With DFT-r2SCAN, we obtain for a He_i center in Hf3As2 (hafnium arsenide) (space group No. 62) (remark: in a cell of 40 atoms) a binding energy of one added He atom of -2.39 eV and a volume that one added He atom takes up of 4.6 Å³. Calculations on a wolframite-type ScTaO4(010) slab (space group No. 13) with r2SCAN+rVV10 yield a semilocal electron affinity of 2.77 eV and a semilocal ionisation energy of 7.44 eV. With r2SCAN+rVV10, we obtain for a neutral V_Te center in AgGaSnTe4 (silver gallium tin telluride) (space group No. 82) (Te-rich) a formation energy of 1.64 eV. With the study of adsorption in the RPA (on RPBE's orbitals and structures), we obtain for the (0001) surface of Nb2CAs MAX phase (space group P63/mmc) an energy of CO on one atom less that at its best other site, in the RPA of 0.35 eV. Calculations on O3-Na3Ni2SbO6 with DFT-r2SCAN yield an energy of a vacancy of O in a face of 2.91 eV. With DFT-HSE06, we obtain for NaCl-type HgTe a theoretical band gap of 0.00 eV. When HgTe (phase not stated) is measured, the band gap is 0.0 eV (zero-gap material). Calculations on a (201)-oriented surface of TiMo2B2 (titanium molybdenum boride) (space group No. 127) with DFT-r2SCAN yield an adsorption energy of whole H2O in r2SCAN of -0.96 eV. Calculations on intermetallic Fe8Al3 (space group No. 166) with r2SCAN+rVV10 yield a largest atomic moment of 2.64 μB, a magnetisation of 1.70 T, a size of the spin polarisation at Fermi level of 51 % and a lead of parallel spins over the best other order of 39 meV per magnetic atom. Calculations on a (010)-oriented surface of K7Al2Sb5 (potassium aluminum antimonide) (space group No. 11) with r2SCAN+rVV10 yield a surface energy of 0.37 J/m². With r2SCAN+rVV10, we obtain for La2Si2O7 (space group No. 12) a density of 4.63 g/cm³, an energy above competing phases of 77 meV/atom and a cohesive energy of 6.92 eV/atom. As measured, La2Si2O7 (monoclinic, P21/c) has a density of 4.85 g/cm³. Calculations on PrLuSe3 (praseodymium lutetium selenide) (space group No. 63) with r2SCAN+rVV10 yield a volume of 26.0 Å³ per atom. In experiments on it, the volume is 25.67 Å³/atom (193 K, diffraction). With DFT-r2SCAN, we obtain for intermetallic Li3Pd5 (space group No. 65) a bulk modulus of 89 GPa. Calculations on a (100)-oriented surface of wakefieldite (YVO4) (against: water) with G₀W₀@r2SCAN, with the vacuum from r2SCAN yield an ionisation energy by G0W0 of 9.00 eV and an electron affinity by G0W0 of 3.79 eV. Calculations on Cs12Pb11GaBr24Cl12 (space group No. 1) with DFT-r2SCAN (remark: the magnetic order is undecided) yield a largest atomic moment of 0.27 μB, a magnetisation of 0.01 T and a lead of parallel spins over the best other order of 0.0 meV per magnetic atom. With BEEF-vdW, we obtain for intermetallic CaPd5 (space group No. 191) (compare: mixture) a formation energy in BEEF-vdW of -0.368 eV per atom, a spread of the formation energy over BEEF-vdW's ensemble of 0.089 eV per atom, a spread of the energy above the mixture of its competing phases of 16 meV per atom and a share of the ensemble in which it lies below the mixture of its competing phases of 34 %. Calculations on SrMg2(PO4)2 (space group P-3) with DFT-HSE06 yield a volume of 14.4 Å³ per atom.